Calculated properties

tetragonal AlInPSb (P4̄m2, no. 115) (-2% uniaxial strain parallel to [100]) was studied in B3PW91, where its calculated Eg^dir equals 1.141 eV.

rhombohedral In₆GaP₇ (R3m, no. 160) ((0001) plane strained biaxially by -0.8%) was studied in DFT-PBEsol, where its strain component in the direction normal to (0001) equals 0.480 %.

trigonal ZnHgCdS₃ (P3m1, no. 156) was studied in DFT-PBE, where its calculated bandgap equals 0.47 eV.

Ga2TeSe (R3m) was studied in r2SCAN+D3(BJ) (remark: doubtful: it includes the strain energy of another functional's geometry), where its ΔEf equals -0.52 eV atom⁻¹.

orthorhombic gadolinium scandium oxide (-3% uniaxial strain parallel to [100]) was studied in DFT-PBE, where its distance from scandium to the furthest atom in its first coordination sphere equals 2.159 Å and its average lateral strain equals 1.017 %.

cubic gallia (Ga₂O₃) (Ia3̄, no. 206) (at 20 GPa) was studied in PET-OMAD-S (machine-learned potential), where its atomic volume equals 9.2 Å^3/atom. Experimentally, Ga2O3 (C2/m) at ambient pressure has a volume of 10.44 Å³/atom (273 K, diffraction).

Within DFT-PBEsol, Sn2SiGeO8 (Cmmm) (at 8 GPa) is found to have an atomic volume of 10.0 Å^3/atom.

Within MACE-MPA-0 (machine-learned potential), orthorhombic ZrHf₂S₆ (Immm, no. 71) is found to have a minimum optical phonon frequency ω_min at the Γ point (imaginary modes negative) of -40.61 cm^-1.

Within MACE-MPA-0 (machine-learned potential), monoclinic Al₂Ga₂As₃Sb (Pm, no. 6) is found to have an atomic volume of 24.8 Å^3/atom.

orthorhombic hafnium orthosilicate (HfSiO₄) (Cmmm, no. 65) ((100) plane strained biaxially by +1.2%) was studied in PET-MAD-S 1.6 (machine-learned potential), where its strain energy per atom equals 4.513 meV per atom and its average in-plane stress (σxx + σyy)/2 (tensile > 0) equals 5.972 GPa.

orthorhombic ordered Sn₀.₂Ge₀.₁Si₀.₇ (Imm2, no. 44) was studied in MS2 (remark: doubtful: the gap is so narrow that the bands may be inverted), where its average electron effective mass equals 0.32 m₀.

Within DFT (r2SCAN), rhombohedral Ti₂WZrC₄ (R3̄m, no. 166) ((0001) plane strained biaxially by +3%) is found to have an electronic DOS in a window of about ±0.2 eV centered on the Fermi energy of 0.287 states/eV per atom, a strain energy per atom of 33.39 meV per atom and an average in-plane stress (σxx + σyy)/2 (tensile > 0) of 15.94 GPa.